Simulation summary

According to LDA, potassium tantalum oxide (Pm3̄m) has a computed smallest direct gap of 2.701 eV. When it is measured, the smallest direct gap is 4.15 eV (295 K, spectroscopic ellipsometry). At the PET-OMAD-S (machine-learned potential) level, InBN₂ (P4̄m2) shows a lowest optical phonon at the zone centre (negative if imaginary) of 251.5 cm⁻¹.